[HSE12] AgCuZnSiSe₄ (I4̄): theoretical smallest valence-to-conduction band gap at the same k-point = 2.310 eV, hole conductivity effective mass (directional harmonic mean) = 0.400 m_e
[DFT (r2SCAN)] SrSbAsO₆ (P312): theoretical smallest valence-to-conduction band gap at the same k-point = 4.095 eV
[WC] BaAg₂S₂ (I4/mmm): theoretical smallest valence-to-conduction band gap at the same k-point = 1.003 eV
[hybrid DFT (HSE06)] SiO₂ (Ama2): theoretical smallest valence-to-conduction band gap at the same k-point = 7.558 eV; vs experiment: SiO2 (P42/mnm): optical gap = 8.75 eV (single crystal, 290 K, optical absorption threshold)
[HISS] InGa3P2Sb2 (P3m1) (remark: doubtful): theoretical smallest valence-to-conduction band gap at the same k-point = 0.320 eV
[DFT (r2SCAN)] ZnV2O6 (Amm2), -1% biaxial strain in the (001) plane: theoretical smallest valence-to-conduction band gap at the same k-point = 1.896 eV; vs experiment: unstrained ZnV2O6 (C2/m): smallest direct gap = 2.6 eV (powder, diffuse reflectance)
[hybrid DFT (HSE06)] GaSb-I, ε_biax = +2.4% in the (111) plane, all other strains zero: theoretical smallest valence-to-conduction band gap at the same k-point = 0.311 eV; vs experiment: unstrained GaSb (sphalerite, F-43m): band gap = 0.72 eV
[PBE0] chalcopyrite ZnGeN₂: theoretical smallest valence-to-conduction band gap at the same k-point = 3.674 eV; vs experiment: ZnGeN2 (orthorhombic, Pna21): band gap = 3.3 eV (direct)
[DFT (r2SCAN)] ZrPtGe (F4̄3m), 3 GPa: theoretical smallest valence-to-conduction band gap at the same k-point = 2.180 eV
[hybrid DFT (HSE06)] alpha-Mg₂C₃: theoretical smallest valence-to-conduction band gap at the same k-point = 3.519 eV
[r2SCAN+rVV10] Li₂BaSe₂ (P3̄m1), with the lattice vectors of Li₂SrSe₂: theoretical smallest valence-to-conduction band gap at the same k-point = 3.141 eV
[hybrid DFT (HSE06)] ZnSiPSb (Cc), +0.75% isotropic strain within the (001) plane: theoretical smallest valence-to-conduction band gap at the same k-point = 1.385 eV
[DD-r2SCANH] CsMgI3 (P63/mmc): theoretical smallest valence-to-conduction band gap at the same k-point = 5.435 eV; vs experiment: band gap = 4.8 eV (CsNiCl3 type, approximate value)
[GW (G0W0@r2SCAN)] weberite-type La₃TaO₇, +0.5% strain applied along the [100] axis: theoretical smallest valence-to-conduction band gap at the same k-point = 5.403 eV; vs experiment: unstrained La3TaO7 (orthorhombic weberite, Cmcm): band gap = 4.6 eV
[evGW@r2SCAN] H₂CdO₂ (Cm), ε_biax = +3% in the (001) plane, all other strains zero: theoretical smallest valence-to-conduction band gap at the same k-point = 4.637 eV
[hybrid DFT (HSE06)] ScInS2 (P63/mmc), -4.5% biaxial strain in the (0001) plane, other dimensions held (remark: doubtful): theoretical smallest valence-to-conduction band gap at the same k-point = 2.154 eV
[hybrid DFT (HSE06)] InSbF6 (C2/m): theoretical smallest valence-to-conduction band gap at the same k-point = 4.770 eV
[hybrid DFT (HSE06)] BeAg2GeTe3Se (P1), -1.5% biaxial strain in the (001) plane: theoretical smallest valence-to-conduction band gap at the same k-point = 1.374 eV, strain energy per atom = 2.246 meV atom⁻¹, mean in-plane stress (negative in compression) = -0.888 GPa
[HSE06+D3(BJ)] monoclinic SiAs (C2/m), 3 GPa: theoretical smallest valence-to-conduction band gap at the same k-point = 0.895 eV; vs experiment: SiAs (C2/m) at ambient pressure: band gap = 1.45 eV (powder, diffuse reflectance)
[hybrid DFT (HSE06)] AgSr₂LaSe₄ (P2/m), with the lattice vectors of NaSr₂LaSe₄: theoretical smallest valence-to-conduction band gap at the same k-point = 2.355 eV
[DFT (r2SCAN)] Al₇P₂AsSb₄ (R3m): theoretical smallest valence-to-conduction band gap at the same k-point = 0.792 eV
[DD-RSH-CAM+SOC] Mg₃ZnSi₂O₈ (R3̄m), with the lattice vectors of Mg₃ZnGe₂O₈: theoretical smallest valence-to-conduction band gap at the same k-point = 7.372 eV
[BLYP] Al₃AsSb₂ (P3m1): theoretical smallest valence-to-conduction band gap at the same k-point = 0.288 eV
[hybrid DFT (HSE06)] Rb2AuI (P4/mmm): theoretical smallest valence-to-conduction band gap at the same k-point = 2.889 eV
[r2SCAN+D3(BJ)] TiPtS₂Se₂ (P3m1), -1% strain applied along the [11̄00] axis: theoretical smallest valence-to-conduction band gap at the same k-point = 0.364 eV
[hybrid DFT (HSE06)] RbLaHgBr6 (P312), at 1 GPa: theoretical smallest valence-to-conduction band gap at the same k-point = 3.345 eV
[r2SCAN0] Y₄Ge₂Br₃Cl (Cm): theoretical smallest valence-to-conduction band gap at the same k-point = 1.303 eV
[r2SCAN+rVV10] Ba2HfZrO6 (Fm-3m), -1% biaxial strain in the (001) plane: theoretical smallest valence-to-conduction band gap at the same k-point = 3.888 eV
[hybrid DFT (HSE06)] BaSrGe (F4̄3m), with the lattice vectors of BaSrSi: theoretical smallest valence-to-conduction band gap at the same k-point = 0.557 eV
[r2SCAN-L] Ca₂CdTeO₆ (R3): theoretical smallest valence-to-conduction band gap at the same k-point = 2.421 eV; vs experiment: Ca2CdTeO6 (P21/c): band gap = 3.9 eV (powder, diffuse reflectance)
[CAM-B3LYP+SOC] Ga₂NAs (P4̄m2): theoretical smallest valence-to-conduction band gap at the same k-point = 3.103 eV
[hybrid DFT (HSE06)] Hg3ZnSe4 (R3m): theoretical smallest valence-to-conduction band gap at the same k-point = 0.194 eV